* Ba2Mg(BO3)2 (space group R-3m): r2SCAN meta-GGA G 27 GPa, Young's modulus E 74 GPa
* MnNiAs (space group Pnma), (101) surface: r2SCAN meta-GGA workfunction 4.08 eV
* (010) RbCu₂VS₄ surface (space group #40): r2SCAN meta-GGA IP 4.34 eV
* InAsTe₃ (space group #11): r2SCAN+rVV10 magnetic moment 0.00 μB per atom
* Hf₄CoAg (space group #123): r2SCAN meta-GGA (remark: the magnetic order is undecided) magnetic moment 0.00 μB per atom
* SrCu2Cd2 (space group C2/m): r2SCAN meta-GGA G 24 GPa, Young's modulus E 61 GPa
* RbLiPbO₃ (space group #11): r2SCAN+rVV10 heat of formation -1.45 eV atom⁻¹
* (311) spinel MnRh₂O₄ surface: r2SCAN+U E_surf 1.73 J/m^2
* RhPt₅ (space group #123): r2SCAN meta-GGA incompressibility 262 GPa
* scandium(III) oxide (space group #167): r2SCAN meta-GGA density 3.92 g/cm³, decomposition energy (negative if stable) 37 meV atom⁻¹, E_coh 7.14 eV atom⁻¹; vs measured: Sc2O3 (Ia-3): cohesive energy 7.07 eV per atom (heats of formation); Sc2O3 (cubic, Ia-3): density 3.86 g/cm³ (293 K)
* Pd (space group Fm-3m): r2SCAN meta-GGA volume 15.0 A^3/atom; vs measured: volume 14.75 Å³/atom (diffraction)
* Pd₄Se (space group #114): r2SCAN meta-GGA volume 15.8 A^3/atom
* LuY(PO₄)₂ (space group #119): r2SCAN meta-GGA density 5.36 g/cm³, E_coh 6.44 eV atom⁻¹
* MgAs₂O₆ (space group #162): r2SCAN meta-GGA magnetic moment 0.00 μB per atom
* HfZr₅N₄ (space group #12): r2SCAN meta-GGA magnetic moment 0.00 μB per atom
* BaCaZr₂O₆ (space group #44): r2SCAN meta-GGA density 5.42 g/cm³, decomposition energy (negative if stable) 44 meV atom⁻¹, E_coh 6.81 eV atom⁻¹
* zincblende manganese monosulfide: derived from the RPA on a second structure type (on r2SCAN's orbitals) magnitude of the RPA total-energy difference relative to the rocksalt (B1) phase 19 meV atom⁻¹
* Al₂Si₂O₇ (space group #15): a fit to the RPA's screening (on r2SCAN's bands) range-separation parameter 1.44 Å⁻¹
* (10-2) MnNbOF₅·4H₂O surface (space group #4): r2SCAN+U+rVV10 E_surf 0.44 J/m^2
* Rh3B (space group Pnma): r2SCAN meta-GGA calculated electronic band gap 0.00 eV
* La₃Cu₃Bi₄ (space group #220): HSE06 hybrid DFT calculated minimum direct band gap 0.59 eV, calculated band gap in the presence of spin-orbit coupling 0.25 eV
* GaAl(PO4)2 (space group P3121), (10-14) surface: r2SCAN meta-GGA IP 8.12 eV
* Al₂SiS (space group #122): r2SCAN+rVV10 calculated electronic band gap 1.37 eV
* (211) HfVW surface (space group #74): r2SCAN meta-GGA workfunction 3.90 eV